Computed values

formula & symmetry & functional & remark & volume [Å^3/atom] & experiment \\
\hline
orthorhombic GeS & - & rev-vdW-DF2 & - & 20.9 & volume = 20.54 Å³/atom (diffraction) \\
Ga1 Hf4 In1 N2 & P-6m2 & r2SCAN & - & 16.1 & - \\
Ag1 H4 K2 Tl1 & Imm2 & PET-MAD-S 1.6 (machine-learned potential) & - & 18.0 & - \\
Se2 Te1 & C2 & SCAN+rVV10 & doubtful: it relaxed to a cell whose proportions differ from the given one's by over 8% & 28.4 & - \\
Cs1 In1 P2 Zn1 & C2/m & PBEsol & - & 27.5 & - \\
RbCl2 & I4/mmm & LDA & - & 30.5 & - \\
Ga1 Ni1 Ta1 & I4mm & r2SCAN & - & 13.9 & - \\
Al1 Ru4 Ti3 & Pmmm & MACE-MPA-0 (machine-learned potential) & - & 14.3 & - \\
Au2 O8 Sr5 & I4/mmm & PBEsol & - & 14.7 & Au2 O8 Sr5 (F222): volume = 14.97 Å³/atom (diffraction) \\
Au3Ag7 & C2/m & PBEsol & - & 16.7 & - \\
Mg3RhCu2 & P-3m1 & PBEsol & - & 14.9 & - \\
Pt2 Te3 & C2/m & PBEsol & - & 23.4 & Pt2 Te3 (R-3m): volume = 23.54 Å³/atom (diffraction) \\